Crystal & Symmetry & Case & Functional & Remark & Result & experimental value \\
\hline
Ru₃CoCu₆Al₂ & Cm & - & GGA-PBEsol & - & N(E) within ~0.4 eV of E_F 0.701 states/eV per atom; spin polarization near E_F -21.19 %; highest spin moment of any atom 1.581 μ_B & - \\
silver niobium oxide & C2/m & - & HSE06+BSE & - & electron–hole binding energy of the lowest direct excitonic state 0.564 eV; power reflection coefficient at 589 nm 16.19 %; refractive index at a wavelength of 589 nm 2.347 & - \\
V₆Cr₂Mo₃In & Immm & pressure: 9 GPa & GGA-PBEsol & - & V/N 13.2 A^3/atom & - \\
Co₃Cu₂In & C2/m & - & SevenNet-0 (machine-learned potential) & - & minimum optical phonon frequency ω_min at the Γ point (imaginary modes negative) 106.3 1/cm & - \\
In₈AlGaP₆Sb₄ & C2 & - & HSE03+SOC & - & calculated min. direct gap 0.350 eV & - \\
rutile SnO2 & P42/mnm & +3% biaxial strain in the (100) plane & WC & - & V/N 12.8 A^3/atom & unstrained SnO2 (P42/mnm): volume = 11.92 Å³/atom (diffraction) \\
CsMg₄PAs₂ & P4/mmm & - & HSE & doubtful & average electron effective mass 0.35 mₑ & - \\
cerium(III) bromide & P6₃/m & - & MACE-MPA-0 (machine-learned potential) & - & elastic stiffness c44 22.99 GPa; Poisson's ratio ν_H in the Hill approximation 0.248; longitudinal wave velocity of the polycrystalline aggregate 2.810 km s⁻¹; polycrystalline transverse sound velocity 1.625 km s⁻¹; Debye temperature from elastic constants 169.9 K & - \\
vanadium aluminum carbide MAX phase & P6₃/mmc & (101̄0) biaxial strain, ε = +1.5% & SevenNet-l3i5 (machine-learned potential) & - & V/N 12.3 A^3/atom & - \\
Na₃VTe₄ & P4̄3m & - & GGA-PBEsol & - & average electron effective mass 2.49 mₑ & - \\
CaScZn2Ge2 & P-3m1 & on the lattice of CaScCu2Ge2 & AM05 & - & N(E) within ~0.2 eV of E_F 0.377 states/eV per atom & - \\
Ru₂AgCu₃ & Amm2 & +3% uniaxial deformation along [001], cell otherwise fixed & HISS & - & calculated band gap 0.00 eV & - \\
CrTa₄ZrB₆ & P2/m & - & MACE-MPA-0 (machine-learned potential) & - & isotropic shear modulus μ (Hill approximation) 167.7 GPa; isotropic Young's modulus in the Voigt–Reuss–Hill (VRH) scheme 418.9 GPa; Poisson's ratio ν_H in the Hill approximation 0.249; longitudinal wave velocity of the polycrystalline aggregate 6.814 km s⁻¹; polycrystalline transverse sound velocity 3.941 km s⁻¹; Debye temperature from elastic constants 569.8 K & - \\
MgLa₄Ag₂Zn & R3̄m & uniaxial [0001] strain of -0.5% & LDA+SOC & - & N(E) within ~0.2 eV of E_F 1.171 states/eV per atom & - \\
2,5-dithiobiurea & P2₁/c & - & r2SCAN+D3(BJ) & - & V/N 10.5 A^3/atom & - \\
osmium(VIII) oxide & I4̄2m & pressure: 1 GPa & MVS & - & average electron effective mass 1.91 mₑ & - \\